DFT results

orthorhombic VTiO4 in Pmn21, sheared by +6.75% between the [001] and [100] axes; DFT-LDA; magnetic moment: 0.17 μ_B/atom
MnFePtNi9 in P4mm, +3.6% shear strain between [110] and [001]; DFT (PBEsol); magnetic moment: 1.01 μ_B/atom
MnFe4Pt2Ni3 in P4mm; r2SCAN meta-GGA; magnetic moment: 1.87 μ_B/atom
PrSc3B4O12 in R32; DFT (PBEsol); magnetic moment: 0.10 μ_B/atom
orthorhombic FeCo in Amm2, under biaxial strain of +2.4% in the (100) plane, other dimensions fixed; DFT (PBEsol); magnetic moment: 2.18 μ_B/atom; vs measured: unstrained FeCo (Pm-3m): saturation moment per atom 2.4 μB (nearly complete atomic order)
orthorhombic SnCoCu2S4 in Fmm2; DFT (PBEsol); magnetic moment: 0.00 μ_B/atom
KCuVN2 in P-4m2, -1% biaxial strain in the (001) plane; r2SCAN meta-GGA (remark: doubtful); magnetic moment: 0.20 μ_B/atom
CrPO4, isolated sheet; HSE06 hybrid DFT; magnetic moment: 0.50 μ_B/atom
trigonal Mo2CrTlO8 in P-3m1; r2SCAN meta-GGA; magnetic moment: 0.25 μ_B/atom
orthorhombic VTlCsO3 in Cmcm; r2SCAN meta-GGA; magnetic moment: 0.17 μ_B/atom
trigonal NiPtFe in P3m1, -0.5% isotropic strain within the (0001) plane; r2SCAN meta-GGA; magnetic moment: 1.35 μ_B/atom
orthorhombic NbVO4 in Cmmm, in the TaNbO4 lattice; revTPSS; magnetic moment: 0.29 μ_B/atom
tetragonal CrZr2B2 in P4/mbm, under biaxial strain of +3% in the (001) plane, other dimensions fixed; DFT (PBE) (remark: not the ground state); magnetic moment: 0.22 μ_B/atom
orthorhombic VLaLiAs2 in Pmmm, antiferromagnetic order between adjacent (001) planes; DFT (PBEsol); magnetic moment: 0.00 μ_B/atom
cubic Ni3Fe in Pm-3m, in the FePd3 lattice; r2SCAN meta-GGA; magnetic moment: 1.44 μ_B/atom; vs measured: unstrained Fe0.25Ni0.75 (alloy, Fm-3m): saturation moment per atom 1.15 μB (single crystal, 300 K, disordered, volume magnetization)
rhombohedral Ti2PdMnO6 in R3; r2SCAN meta-GGA; magnetic moment: 0.30 μ_B/atom
CrAsS4, isolated sheet, biaxial strain ε∥ = +1.5%; r2SCAN meta-GGA (remark: not the ground state); magnetic moment: 0.50 μ_B/atom
monoclinic V4GeSn3 in P2/m; r2SCAN meta-GGA (remark: doubtful); magnetic moment: 0.09 μ_B/atom
monoclinic PtCrS4 in P2/m, uniaxial ε_[001] = +1.5%, ε⊥ = 0; rev-vdW-DF2; magnetic moment: 0.40 μ_B/atom
cubic Ni4FeYSe8 in F-43m; DFT (PBE); magnetic moment: 0.05 μ_B/atom
tetragonal Cr5B2P in I4/mcm; DFT (PBE); magnetic moment: 0.00 μ_B/atom
orthorhombic NiSrBaO3 in Imm2; DFT (PBEsol); magnetic moment: 0.02 μ_B/atom
cubic RuSrO3 in Pm-3m, pressure: 3 GPa; DFT (PBEsol) (remark: not the ground state); magnetic moment: 0.29 μ_B/atom; vs measured: RuSrO3 (Pnma): net moment 0.324 μB/atom (roughly, extrapolated to 0 K, by SQUID magnetometry, on a single crystal)
orthorhombic MnMoWB2 in Cmmm; DFT (PBE); magnetic moment: 0.40 μ_B/atom
tetragonal Pt6CoHf in P4/mmm; DFT (PBEsol); magnetic moment: 0.00 μ_B/atom
L10 PtCo in P4/mmm, ferromagnetic order; DFT-LDA; magnetic moment: 1.11 μ_B/atom; vs measured: PtCo (P4/mmm): net moment 1.2 μB/atom
tetragonal NiPtFeCr in P4mm; WC; magnetic moment: 0.87 μ_B/atom
orthorhombic Fe2LiNaF6 in Amm2, uniaxial ε_[001] = +2%, ε⊥ = 0; DFT (PBEsol); magnetic moment: 0.80 μ_B/atom
Sr2RuSnO6 in I4/m, at 2.5 GPa; DFT (PBE); magnetic moment: 0.20 μ_B/atom
tetragonal MoTiCa2O6 in I4/m; rSCAN (remark: doubtful); magnetic moment: 0.20 μ_B/atom
La4Al3FeO12 in Im-3m; DFT (PBE) (remark: doubtful); magnetic moment: 0.05 μ_B/atom
Ba2HfVO6 in P4/mmm, on the lattice of Ba2TiVO6; rSCAN; magnetic moment: 0.10 μ_B/atom